Rb2ScSi4O10F (P21/m): theory against experiment

Volume. Calculations give 14.69 Å³/atom with r²SCAN. Measurements give 14.59 Å³/atom (298 K, diffraction).